Calculated properties

* rock-salt AgBr [Fm-3m]: HSE03 theoretical band gap 1.79 eV [measured: band gap 2.5 eV (powder, UV-vis diffuse reflectance)]